First-principles data

defect chalcopyrite Al₂HgSe₄ | HSE06 | theoretical band gap: 2.46 eV
LiGeP in No. 186 | HSE06 | theoretical band gap: 0.66 eV
Ti3RhCu in I4mm | r2SCAN | theoretical band gap: 0.00 eV
MgNa₂C₄ in No. 137 | PBEsol | theoretical band gap: 4.16 eV
ScO₂H₂Br in No. 11 | r2SCAN+rVV10 | theoretical band gap: 2.93 eV
Sr₂C₂S in No. 67 | r2SCAN | theoretical band gap: 2.09 eV
UScO₄ in No. 72 | HSE06 | theoretical band gap: 3.02 eV
Pd₃Th₃As₄ in No. 220 | r2SCAN+rVV10 | theoretical band gap: 1.09 eV
Pt₃BrCl₅ in No. 5 | HSE06 | theoretical band gap: 2.09 eV
TiUTe₃ in No. 63 | PBE | theoretical band gap: 0.00 eV
AuCs₅SeI₂ in No. 129 | HSE06 | theoretical band gap: 2.34 eV
sodium orthoborate in No. 59 | HSE06 | theoretical band gap: 4.53 eV
ZnLi₂O₂ in No. 5 | HSE06 | theoretical band gap: 4.28 eV
LuBr3 in R-3 | an optimally tuned hybrid with spin-orbit coupling | theoretical band gap: 6.84 eV
LiAsSe₂ in No. 8 | PBEsol | theoretical band gap: 0.38 eV; vs experiment: LiAsSe2 (Cc): optical gap = 1.06 eV (at an unstated temperature)
CuHg2Br5 in Cm | HSE06 | theoretical band gap: 0.91 eV